DFT results

Ca$_{2}$AsI (space group R-3m) by Boltzmann equation in the hybrid HSE06 => share of the lattice thermal conductivity that is tunnelling between modes in HSE06 at 300 K 4.30 %, ratio of the best direction's lattice thermal conductivity to the worst's at 300 K by the Boltzmann equation in HSE06 2.07, lattice thermal conductivity in its worst direction at 300 K by the Boltzmann equation in HSE06 1.02 W/(m K), mean width of the phonons, as a share of their frequency, in HSE06 at 300 K 2.5 %, mean lattice thermal conductivity at 300 K by the Boltzmann equation in HSE06 1.75 W/(m K)
GaNiKF$_{6}$ (space group P312) by Boltzmann equation in the hybrid HSE06 => share of the lattice thermal conductivity that is tunnelling between modes in HSE06 at 300 K 7.69 %, mean width of the phonons, as a share of their frequency, in HSE06 at 300 K 2.5 %
CdMg$_{2}$O$_{3}$ (space group P-3m1) by Boltzmann equation in the hybrid HSE06 => share of the lattice thermal conductivity that is tunnelling between modes in HSE06 at 300 K 4.30 %, ratio of the best direction's lattice thermal conductivity to the worst's at 300 K by the Boltzmann equation in HSE06 1.50, lattice thermal conductivity in its worst direction at 300 K by the Boltzmann equation in HSE06 7.20 W/(m K), mean width of the phonons, as a share of their frequency, in HSE06 at 300 K 2.1 %, mean lattice thermal conductivity at 300 K by the Boltzmann equation in HSE06 9.59 W/(m K)
InMgF$_{5}$ (space group C2/c) by Boltzmann equation in the hybrid HSE06 => share of the lattice thermal conductivity that is tunnelling between modes in HSE06 at 300 K 21.52 %, ratio of the best direction's lattice thermal conductivity to the worst's at 300 K by the Boltzmann equation in HSE06 2.04, lattice thermal conductivity in its worst direction at 300 K by the Boltzmann equation in HSE06 2.04 W/(m K), mean width of the phonons, as a share of their frequency, in HSE06 at 300 K 5.1 %, mean lattice thermal conductivity at 300 K by the Boltzmann equation in HSE06 2.88 W/(m K)
chalcopyrite MgGeP$_{2}$ by Boltzmann equation in the hybrid HSE06 => share of the lattice thermal conductivity that is tunnelling between modes in HSE06 at 300 K 0.88 %, ratio of the best direction's lattice thermal conductivity to the worst's at 300 K by the Boltzmann equation in HSE06 1.14, lattice thermal conductivity in its worst direction at 300 K by the Boltzmann equation in HSE06 23.18 W/(m K), mean width of the phonons, as a share of their frequency, in HSE06 at 300 K 0.7 %, mean lattice thermal conductivity at 300 K by the Boltzmann equation in HSE06 24.23 W/(m K)
SnSrO$_{3}$ (space group R-3) by Boltzmann equation in the hybrid HSE06 => share of the lattice thermal conductivity that is tunnelling between modes in HSE06 at 300 K 3.43 %, ratio of the best direction's lattice thermal conductivity to the worst's at 300 K by the Boltzmann equation in HSE06 1.35, lattice thermal conductivity in its worst direction at 300 K by the Boltzmann equation in HSE06 6.08 W/(m K), mean width of the phonons, as a share of their frequency, in HSE06 at 300 K 1.8 %, mean lattice thermal conductivity at 300 K by the Boltzmann equation in HSE06 7.52 W/(m K); vs lab value: SnSrO3 (Pnma): thermal conductivity = 4.5 W/(m K) (polycrystal, 295 K)